PBE run on delafossite silver indium oxide, at 16 GPa finished: calculated band gap = 0.32 eV; vs lab value: AgInO2 (3-layer polytype, R-3m) at ambient pressure: band gap = 2.1 eV (powder, diffuse reflectance)
GFN1-xTB (tight binding) run on cubic AlB3N4 in P-43m finished: calculated band gap = 5.23 eV
PBEsol run on antifluorite Na2Se in Fm-3m, at 1 GPa finished: calculated band gap = 2.11 eV
HSE06@PBE run on orthorhombic BaI2 in Pnma finished: calculated band gap = 4.11 eV
r2SCAN run on Cs2AgSbBr6 double perovskite in Fm-3m finished: calculated band gap = 1.10 eV; vs lab value: band gap = 1.64 eV (double perovskite, indirect)
PBE run on trigonal BaPb2As2 in P-3m1, on the lattice of BaCd2As2 finished: calculated band gap = 0.00 eV
PBE run on anatase-type zirconium dioxide finished: calculated band gap = 3.92 eV; vs lab value: ZrO2 (phase not stated): band gap = 5.8 eV (indirect)
GLLB-SC run on zinc-blende aluminum antimonide, +1.5% biaxial strain in the (001) plane, other dimensions held finished: calculated band gap = 1.94 eV; vs lab value: unstrained AlSb (cubic, F-43m): band gap = 1.62 eV (298 K)
HSE06@PBE run on 2H-silicon carbide, -0.75% biaxial strain in the (10-10) plane finished: calculated band gap = 3.18 eV; vs lab value: unstrained SiC (2H, P63mc): band gap = 3.2 eV
GW (G₀W₀@LDA) run on rock-salt SrS in Fm-3m finished: calculated band gap = 4.05 eV; vs lab value: band gap = 4.1 eV (298 K)
PBE run on tetragonal LiCa in P4/mmm finished: calculated band gap = 0.00 eV
LDA run on hexagonal titanium dicarbide in P6/mmm finished: calculated band gap = 0.00 eV
HSE06@PBE run on scheelite-type strontium molybdate finished: calculated band gap = 5.56 eV
GW (G₀W₀@PBE) run on rock-salt cesium fluoride finished: calculated band gap = 8.30 eV; vs lab value: band gap = 9.9 eV (rocksalt)
SCAN run on half-Heusler TaCoSn finished: calculated band gap = 1.23 eV
PBEsol run on LaScP2 in P4/mmm finished: calculated band gap = 0.00 eV